Computed values

| formula | symmetry | system | theory | result | experimental value |
|---|---|---|---|---|---|
| LiNiAu6(111) surface | Fm-3m | - | RPBE | DFT (RPBE) adsorption energy for H* 0.02 eV | - |
| Tl4Ti3S14 | C2/c | - | r2SCAN+rVV10 | atomic volume 23 A^3/atom | - |
| PbCu15ZnGa8Al7Te32(101) surface | P-4 | - | r2SCAN | γ_surf 0.3 J/m² | - |
| SrTa2O6 | P4_2/mnm | - | HSE06 | calculated min. direct gap 3.93 eV | SrTa2O6 (orthorhombic, Pnma): band gap 4.4 eV |
| Li4UO5 | I4/m | - | r2SCAN+rVV10 | magnetic moment per atom 0.0 Bohr magnetons per atom | - |
| MgSnAs2 | P-4m2 | - | r2SCANh | calculated min. direct gap 0.78 eV; calculated band gap including spin-orbit coupling 0.69 eV; density 4.45 g/cm^3; E_compound − E_competing phases 21 meV per atom | - |
| Mn2ScNbO6 | R3 | - | r2SCAN+U | modulus of elasticity in shear 75 GPa; modulus of elasticity in tension 196 GPa | - |
| HfMoN | P4/nmm | - | r2SCAN | bulk modulus B_0 268 GPa | - |
| Rb3Zn4InF12 | Im-3m | - | derived from HSE06, and from the study of self-trapping (r2SCAN+rVV10, with the carrier's self-interaction removed), with any spin-orbit correction | calculated separation of the self-trapped hole level from the CBM (any SOC correction included in the gap) 1.73 eV | - |
| monoclinic Gd2O3 | - | - | HSE06 | calculated min. direct gap 5.29 eV | optical gap 5.1 eV (roughly, at an unstated temperature, by electron energy-loss spectroscopy, on a thinned polycrystal) |
| ordered Mg0.5Cd0.5As2 | F222 | - | r2SCAN | atomic volume 25 A^3/atom | - |
| LaZr2N4(331) surface | Fd-3m | - | r2SCAN | γ_surf 1.1 J/m² | - |
| MgFeGe2O6 | C2/c | - | r2SCAN+U | modulus of elasticity in shear 64 GPa; modulus of elasticity in tension 165 GPa | - |
| K2Ra2BaO4 | R-3m | - | HSEsol | calculated band gap 3.3 eV | - |
| Mg4Zn3O7 | I4/mmm | (001) surface | r2SCAN | γ_surf 1.0 J/m² | - |
| Ca3WO6 | R-3 | - | a fit to the RPA's screening (on r2SCAN's bands) | screening wavenumber 1.38 Å⁻¹ | - |